Simulation summary

Crystal, Symmetry, Method, Result, measured
CsGaCl4, Cc, optB86b-vdW, heat of formation -1.72 eV/atom, -
orthorhombic CsCoO2, Fmmm, r2SCAN+U, net spin moment 0.00 μ_B/atom, -
orthorhombic PbHfO3, Pnma, r2SCAN+rVV10, mass per unit volume 9.85 g/cm³; ΔE vs. competing phases 113 meV atom⁻¹; cohesive energy per atom 6.39 eV/atom, -
MnFeO3, C2, PBE+U, theoretical band-gap energy 1.13 eV, -
monoclinic Ni3O4, C2/m, r2SCAN+U, largest atomic magnetic moment 1.68 μ_B; magnetisation μ0M 0.00 T; modulus of the electron spin polarization P(EF) 100 %; ferromagnetic stabilization energy relative to the lowest competing magnetic order -39.9 meV per magnetic atom, -
orthorhombic KLi2FeO3, Cmcm, r2SCAN, net spin moment 0.00 μ_B/atom, -
NaZnSb, P63/mmc, r2SCAN+rVV10, mean atomic volume 25.4 Å³/atom, NaZnSb (P4/nmm): volume = 24.61 Å³/atom (diffraction)
monoclinic MgSiO2(OH)2, P21/c, HSE06+D3, theoretical band-gap energy 7.51 eV, -